1. Al2Sc (010) (space group Cmmm, No. 65): DFT-r2SCAN E_surf 1.17 J/m^2
2. GdNaO2 (001) (space group I41/amd, No. 141): DFT-r2SCAN E_surf 0.79 J/m^2
3. ZrFe4Si2 (space group Pnnm): DFT-r2SCAN crystallographic density Dx 6.55 g/cm^3, decomposition energy (negative if stable) 19 meV atom⁻¹, crystal binding energy relative to isolated atoms 5.22 eV atom⁻¹, density of states at the Fermi energy 0.53 per eV per atom; vs experiment: ZrFe4Si2 (P42/mnm): density 6.63 g/cm³
4. LaIn5 (space group Immm), (001) surface: DFT-r2SCAN workfunction 3.96 eV
5. HoSeBr (space group Pmmn), interstitial Be: r2SCAN+rVV10, against HSE06's band edges (remark: 4f levels left out) donor CTL below the CB minimum 0.23 eV, deepest defect level measured from the nearest band edge 0.35 eV
6. Cu2GeHgS2Te2 (space group C2, No. 5): r2SCAN+rVV10 elongation of the equilibrium crystal habit 1, flatness of the equilibrium crystal habit 1.084, fractional area of the dominant set of symmetry-equivalent faces on the Wulff polyhedron 20 %, weighted surface energy γ̄ (Wulff shape) 0.49 J/m^2, nanoparticle formation energy (size 5 nm) -0.135 eV atom⁻¹, sphericity Ψ of the equilibrium particle shape 0.95
7. Cu2Ga2SSe3 (space group C2, No. 5): r2SCAN+rVV10 crystallographic density Dx 5.37 g/cm^3, decomposition energy (negative if stable) 4 meV atom⁻¹, crystal binding energy relative to isolated atoms 3.78 eV atom⁻¹
8. Ag2BaGe2 (space group I4/mmm, No. 139): DFT-r2SCAN B0 64 GPa
9. Ca3Ga2Sn2 (space group Immm), interstitial S: DFT-r2SCAN binding energy for single-S insertion 1.59 eV, relaxation volume of one S interstitial 17.7 Å3, total magnetic moment of the cell with one extra S atom relative to the pristine cell 0.00 μB
10. ScIn15Sb16 (space group Cm), (001) surface: r2SCAN+rVV10 E_surf 0.48 J/m^2
11. Ca3Hg2Se5 (space group I-4m2, No. 119): r2SCAN+rVV10 mean atomic volume 32.4 Å^3/atom
12. Hf7O16Ru (010) (space group P1, No. 1): DFT-r2SCAN E_surf 1.32 J/m^2
13. Fe3GaGe2 (space group P6/mmm, No. 191): DFT-r2SCAN crystallographic density Dx 7.30 g/cm^3, decomposition energy (negative if stable) -3 meV atom⁻¹, crystal binding energy relative to isolated atoms 4.18 eV atom⁻¹, density of states at the Fermi energy 0.30 per eV per atom
14. As2W (20-1) (space group C2/m, No. 12): DFT-r2SCAN CO adsorption energy using the regularized-restored SCAN (r²SCAN) functional -1.132 eV
15. As4Th3 (space group I-43d, No. 220), start: HSE06: GW (G0W0@HSE06) calculated band-gap energy 0.59 eV; vs experiment: band gap 0.39 eV (experimental value quoted from Schoenes et al.)
16. Sc5Sn4 (010) (space group Pnma, No. 62): DFT-r2SCAN workfunction 4.80 eV
17. Sr2Rh2Si (space group C2/c), (11-1) surface: DFT-r2SCAN workfunction 2.35 eV
18. PbPd4Sb3 (013) (space group Imm2, No. 44): DFT-r2SCAN E_surf 0.78 J/m^2
19. InY4Zn3 (11-20) (space group R-3m, No. 166): DFT-r2SCAN (remark: on (11−20), N next to Y, H to Y and Zn) ΔE‡_diss(NH3*, r²SCAN) 0.94 eV, r2SCAN dissociative adsorption energy of NH3 (adjacent fragments) -1.83 eV, NH3 dissociation TS energy (r2SCAN) -0.134 eV
20. NTi3Zn (space group Cmcm, No. 63), neutral Vac_N defect, N-rich: DFT-r2SCAN energy of formation 5.09 eV
21. Ca4F5N (space group Immm, No. 71), site: Ca1: an estimate of Ce³⁺'s light (r2SCAN+U ΔSCF and a learned potential's force constants) estimated ΔE_Stokes(Ce³⁺) 0.52 eV, estimated FWHM of each of the two Ce³⁺ emission bands at room temperature 294 meV
22. Gd5Te7 (space group C2/m), interstitial H: DFT-r2SCAN binding energy for single-H insertion 0.05 eV, relaxation volume of one H interstitial 5.6 Å3, total magnetic moment of the cell with one extra H atom relative to the pristine cell 0.06 μB
23. As2OSr4 (space group I4/mmm, No. 139): DFT-r2SCAN magnetic moment 0.00 Bohr magnetons per atom
24. N6ScY5 (space group C2/m, No. 12): DFT-HSE06 E_form -1.82 eV atom⁻¹
25. CdIn4Sb4Se (space group R3m, No. 160), N_i defect: the study of a defect (r2SCAN+rVV10, against HSE06's band edges) E_form (mid-gap Fermi level, growth conditions favoring the defect) 3.65 eV, interstitial E_f at EF = Eg/2 (elemental chemical potential) 2.62 eV
26. AlBa2Te5Y (space group Cmc21, No. 36): r2SCAN+rVV10 mean atomic volume 35.5 Å^3/atom
27. PtRhSn2Sr (113) (space group P4/nmm, No. 129): DFT-r2SCAN E_surf 1.05 J/m^2
28. orthorhombic GeS (100): r2SCAN+rVV10 E_vac − E_VBM 5.07 eV; vs experiment: GeS (orthorhombic (GeS-type, Pnma)): ionisation energy 5.7 eV (photoemission)
29. BaBi2Cd (space group I4/mmm, No. 139), face: (0 0 1): r2SCAN, with faces that a learned potential relaxed and DFT didn't formation energy of a 5 nm nanoparticle from MLIP-relaxed slabs (no DFT relaxation) -0.513 eV atom⁻¹
30. HfPdTe2 (010) (space group Pmna, No. 53): r2SCAN+rVV10 workfunction 5.03 eV
31. ordered Cd0.2Zn0.8O (space group I-4m2, No. 119): DFT-r2SCAN E_form -1.52 eV atom⁻¹
32. AgCuGaInTe4 (110) (space group I-4, No. 82): HSE06, as a correction to r2SCAN+rVV10 HSE06 ionization potential 5.25 eV, electron affinity χ of the lowest-energy surface calculated with HSE06 3.99 eV